First-principles data

compound; space group; case; expt.; method; min. Eg^dir (G0W0, HSE06 start) [eV]; smallest vertical gap relative to the band gap Eg, both from HSE06-based G₀W₀ [eV]
cubic CsLiMoO4; -; start: HSE06; optical gap = 4.2 eV (single crystal, optical absorption edge); G0W0@HSE06; 7.59; 0.00
silver niobium telluride (Ag3NbTe4); P-43m; start: HSE06; -; G0W0@HSE06; 2.33; 0.39